First-principles data

Formula  Space group  System  Theory  Remark  Atomic volume [A^3/atom]  experimental value
RbAg3Te2  P-3m1  -  r2SCAN+rVV10  -  34.6  RbAg3Te2 (C2/m): volume 28.47 Å³/atom (diffraction)
AlCd2AgTe4  I-42m  -  r2SCAN+D3(BJ)-ATM  -  32.5  -
Al2P  P-3m1  -  optB86b-vdW  -  17.2  -
Cu3TaTi4  P4/mmm  -  r2SCAN+rVV10  -  14.9  -
ZnMg2O3  Immm  under 2 GPa  PET-OMat-S (machine-learned potential)  -  9.7  -
ordered Cd0.25Hg0.75Te  R3m  -  Stillinger-Weber (force field)  -  33.8  -
KCuCl2  R-3m  -  DFT-r2SCAN  -  35.3  -
ordered Ga0.75Al0.25P0.5Sb0.5  Cmm2  +4.5% uniaxial deformation along [001]  B3LYP  -  26.0  -
Ga5InN6  P3m1  -  DFT-HSE06  -  12.0  -
VSiO2  R-3m  -  LDA+U  -  9.4  -
W2Nb2CN3  Pmm2  -  PET-OMAD-S (machine-learned potential)  -  10.5  -
As2O3  P-421c  -  DFT-r2SCAN  -  16.7  As2O3 (P21/c): volume 16.56 Å³/atom (diffraction)
ordered Ba2BO3Br0.5Cl0.5  P3m1  -  DFT-r2SCAN  -  20.5  -
ilmenite SnCdO3  R-3  -  WC  -  13.2  -
RuIrCaGe2  I-4m2  -  HISS  -  17.7  -
GaBiO2S  P4mm  -  r2SCAN+D3(BJ)  -  15.9  -
ordered Mg0.25Zn0.75O  P-4m2  -  rigid-ion Morse (force field)  -  11.8  -
ZnZrMg  P4/nmm  biaxial ε∥ = +1.2%, (001) plane  DFT-HSE06  -  20.0  -
Ti3C2N  Immm  -  DFT-PBEsol  doubtful: it relaxed to a cell whose proportions differ from the given one's by over 8%  9.7  -
NbSi2  Cmcm  -  HSEsol  -  14.6  NbSi2 (P6222): volume 14.60 Å³/atom (diffraction)
NiRh2Ta  P4/mmm  -  r2SCAN-L  -  14.0  -
BiTeS  P1  -  PET-OMAD-S (machine-learned potential)  -  30.7  -
ScLi2CsBr6  R-3  -  optB88-vdW  -  32.4  -
stannite-type SnMgCu2Se4  -  -  DFT-PBEsol  -  23.6  -
ordered Mg0.5Hg0.5SnP2  I-4  -  HISS+SOC  -  24.6  -
Ag3Te2  P-3m1  -  PBEsol+D3(BJ)  -  22.3  -
GaCuPdBa  R3m  -  PET-OMat-S (machine-learned potential)  -  24.0  -
Ta2Ti2C3  C2/m  -  DFT-HSE06  -  11.9  -
ordered Cd0.25Zn0.75Se0.75Te0.25  Pmm2  +2.4% uniaxial deformation along [010]  HISS+SOC  -  25.7  -
GaPdNb  I4mm  -  DFT-r2SCAN  -  15.5  -
Zn2MgS3  I-4m2  under 1 GPa  DFT-PBEsol  -  20.0  -
Zr2NbMoC3  R3m  -  r2SCAN+D3(BJ)+SOC  -  13.0  -